Computed values

At the PBE+D3(BJ) level, HfZrS4 (P-3m1) (at 4 GPa) shows a volume of 19.9 Å³ per atom.

According to PBEsol, Co<sub>3</sub>GdB<sub>2</sub> (#191) has a volume of 10.6 Å³ per atom. Experimentally, it has a volume of 11.29 Å³/atom (diffraction).

At the r2SCAN level, As<sub>2</sub>SbTe<sub>2</sub>S (#164) shows a volume of 25.0 Å³ per atom.

According to PBE, ScInZn<sub>4</sub>O<sub>7</sub> (#194) has a volume of 12.8 Å³ per atom.

At the LDA level, ordered Cd<sub>0.5</sub>Zn<sub>0.5</sub>Te (#160) (-2% (0001) biaxial strain) shows a volume of 29.6 Å³ per atom.

According to r2SCAN, Cd4SSeTe2 (Pm) has a volume of 31.0 Å³ per atom.

According to PET-OMat-S (machine-learned potential), TaAl5C4Si2 (P-3m1) has a volume of 12.2 Å³ per atom.

At the r2SCAN level, LuBa2Cu3O6 (P4/mmm) (+1.6% uniaxial strain along [001]) shows a volume of 14.7 Å³ per atom. As measured, unstrained LuBa2Cu3O6 (P4/mmm) has a volume of 14.55 Å³/atom (diffraction).

According to PBEsol, rock salt VC (#225) has a volume of 8.7 Å³ per atom. When it is measured, the volume is 9.14 Å³/atom (diffraction).

At the LDA level, β-FeSe (#129) (remark: doubtful: the cells may be in different spin or electronic states, so their differences needn't come from the stated change) shows a volume of 17.2 Å³ per atom. When it is measured, the volume is 19.68 Å³/atom (293 K, diffraction).

At the PET-OMat-S (machine-learned potential) level, MoRb₄S₄ (#215) shows a volume of 34.4 Å³ per atom.

According to WC, BiPtLa (#187) (under 2 GPa) has a volume of 25.4 Å³ per atom.